When GeSi2N4 in R3m (-1.5% uniaxial strain parallel to [0001]) is calculated with PET-OMat-S (machine-learned potential), the mean atomic volume is 8.9 Å³/atom.
We ran PET-OMat-S (machine-learned potential) on CdSnSTe in P4/mmm (at 4 GPa) and found that its mean atomic volume is 25.3 Å³/atom.
When Li8S3O in Pm-3m is calculated with GGA-PBE, the mean atomic volume is 13.5 Å³/atom.
We ran GGA-PBEsol on Mn3SSe2 in C2/m and found that its mean atomic volume is 17.7 Å³/atom.
When Mo2Al in Fm-3m is calculated with GGA-PBE, the mean atomic volume is 17.7 Å³/atom.
We ran GGA-PBEsol on Ta3NbO10 in Pm (-1% biaxial strain parallel to (001)) and found that its mean atomic volume is 13.6 Å³/atom.
We ran GGA-PBE on Ag3Cu3Sn2 in Amm2 (-0.5% uniaxial strain parallel to [010]) and found that its mean atomic volume is 17.2 Å³/atom.
When SnWSe4 in P2/m (at 4 GPa) is calculated with rev-vdW-DF2, the mean atomic volume is 22.1 Å³/atom.
We ran LDA on wurtzite InN in P63mc (-0.75% uniaxial strain along [1-100]) and found that its mean atomic volume is 15.2 Å³/atom. Experiment gives unstrained InN (P63mc) a volume of 15.39 Å³/atom (diffraction).
When LaScO3 in P3m1 is calculated with MACE-MPA-0 (machine-learned potential), the mean atomic volume is 14.3 Å³/atom. In the lab, LaScO3 (Pnma) shows a volume of 13.31 Å³/atom (diffraction).
We ran r²SCAN on BaAl4 in I4/mmm (-0.75% uniaxial strain parallel to [001]) and found that its mean atomic volume is 23.5 Å³/atom.
When K2MnAs2O7 in P-421m is calculated with PBE+U, the mean atomic volume is 17.8 Å³/atom.
We ran GGA-PBEsol on IrNi3GeSi3 in Pm (+1.5% biaxial strain parallel to (001)) and found that its mean atomic volume is 13.0 Å³/atom.
We ran GGA-PBEsol on Mn3Ag2Cu5 in P4/mmm (-0.8% biaxial strain parallel to (001)) and found that its mean atomic volume is 13.1 Å³/atom.
We ran r²SCAN on LiZnAuSn in F-43m and found that its mean atomic volume is 17.4 Å³/atom.
When Mo3ReS8 in Pmm2 is calculated with optB88-vdW, the mean atomic volume is 18.2 Å³/atom.
We ran GGA-PBE on Sn2GeSi in Pmm2 and found that its mean atomic volume is 28.8 Å³/atom.
When In2GaPAs2 in Immm (at 4 GPa) is calculated with LDA, the mean atomic volume is 19.6 Å³/atom.
When fcc Cu is calculated with GGA-PBE, the mean atomic volume is 12.0 Å³/atom. Experimentally, it has a volume of 11.50 Å³/atom (diffraction).
When NaCuO in I4/mmm (-3% uniaxial strain parallel to [100]) is calculated with CHGNet 0.3.0+D3(BJ) (machine-learned potential), the mean atomic volume is 14.6 Å³/atom. As measured, unstrained NaCuO (I4/mmm) has a volume of 15.27 Å³/atom (diffraction).
When Au4HfS4 in I-42m is calculated with PET-OMAD-S (machine-learned potential), the mean atomic volume is 21.6 Å³/atom.
When Mn3Fe2Ni5 in P4/mmm (+1.5% biaxial strain parallel to (001)) is calculated with GGA-PBE, the mean atomic volume is 12.2 Å³/atom.
When rock-salt GeTe is calculated with GGA-PBE, the mean atomic volume is 27.6 Å³/atom. Experiment gives it a volume of 26.81 Å³/atom (diffraction).
When WC-type WN (-0.8% biaxial strain parallel to (0001)) is calculated with GGA-PBEsol, the mean atomic volume is 10.0 Å³/atom. Measurements on unstrained WN (P-6m2) find a volume of 10.23 Å³/atom (diffraction).